Calculated properties

| crystal | symmetry | system | lab value | functional | remark | result |
|---|---|---|---|---|---|---|
| orthorhombic InAl3PAs3 | Pmm2, #25 | pressurized to 4 GPa | - | PBEsol | doubtful | mean electronic relative permittivity 9.807; long-wavelength refractive index (mean over directions) 3.132 |
| rhombohedral NaRb2TlCl6 | R-3, #148 | - | - | SG4 | - | mean electronic relative permittivity 2.989; long-wavelength refractive index (mean over directions) 1.729 |
| monoclinic Ga2SeTe2 | Cm, #8 | - | - | r2SCAN+D4 | - | mean electronic relative permittivity 8.179; long-wavelength refractive index (mean over directions) 2.860 |
| Ba3CaH4N4 | I4mm | - | - | r2SCAN | - | mean electronic relative permittivity 4.505; long-wavelength refractive index (mean over directions) 2.123 |
| chalcopyrite GaAlP2 | - | - | - | r2SCAN | - | mean electronic relative permittivity 8.289; long-wavelength refractive index (mean over directions) 2.879 |
| monoclinic CdZn5SSe5 | Cm, #8 | +2.4% [001]/[010] shear strain | - | PBEsol | doubtful | mean electronic relative permittivity 7.155; long-wavelength refractive index (mean over directions) 2.675 |
| orthorhombic BaSr3SSe3 | Pmmm, #47 | - | - | PBEsol | - | mean electronic relative permittivity 5.309; long-wavelength refractive index (mean over directions) 2.304 |
| rhombohedral BaSrCl4 | R-3m, #166 | - | - | r2SCAN+D3(BJ)-ATM | - | mean electronic relative permittivity 2.796; long-wavelength refractive index (mean over directions) 1.672; birefringence (extraordinary less ordinary index) 0.001 |
| cubic SrTiO3 | Pm-3m, #221 | - | electronic permittivity 5.8 (powder, infrared reflectivity fit), refractive index 2.49; SrTiO3 (phase not stated): size of the birefringence 0.001 (single crystal, 99% 18O-substituted, ferroelectric, approximate low-temperature maximum, zero field, rotating analyzer) | PBEsol | - | mean electronic relative permittivity 6.308; long-wavelength refractive index (mean over directions) 2.511; birefringence (extraordinary less ordinary index) 0.000 |
| monoclinic CsKAs2O4 | C2, #5 | - | - | r2SCAN+D3(BJ) | - | mean electronic relative permittivity 3.117; long-wavelength refractive index (mean over directions) 1.766 |
| hexagonal CsICl2 | P63/mmc, #194 | - | CsICl2 (R-3m): refractive index 1.611 (at 589 nm, in the basal plane, grain immersion in white light) | LDA | - | mean electronic relative permittivity 2.465; long-wavelength refractive index (mean over directions) 1.570; birefringence (extraordinary less ordinary index) 0.383 |
| monoclinic Li2YScSe3S | Pm, #6 | - | - | PBEsol | doubtful | mean electronic relative permittivity 7.557; long-wavelength refractive index (mean over directions) 2.749 |
| tetragonal Sr2GaSbO6 | I4/m, #87 | - | - | PBEsol | - | mean electronic relative permittivity 4.506; long-wavelength refractive index (mean over directions) 2.123; birefringence (extraordinary less ordinary index) 0.009 |
| rhombohedral CdSe | R3m, #160 | lattice parameters set to CdS values | unstrained CdSe (P63mc): refractive index 2.5 (300 K); unstrained CdSe (phase not stated): electronic permittivity 6.2 (optical frequency) | PBEsol | doubtful | mean electronic relative permittivity 7.482; long-wavelength refractive index (mean over directions) 2.735 |
| monoclinic KAlSe2O8 | C2/m, #12 | - | - | r2SCAN+D3(BJ) | - | mean electronic relative permittivity 2.604; long-wavelength refractive index (mean over directions) 1.614 |
| tetragonal GeC | P42/mnm, #136 | - | - | r2SCAN | - | mean electronic relative permittivity 7.405; long-wavelength refractive index (mean over directions) 2.721; birefringence (extraordinary less ordinary index) -0.079 |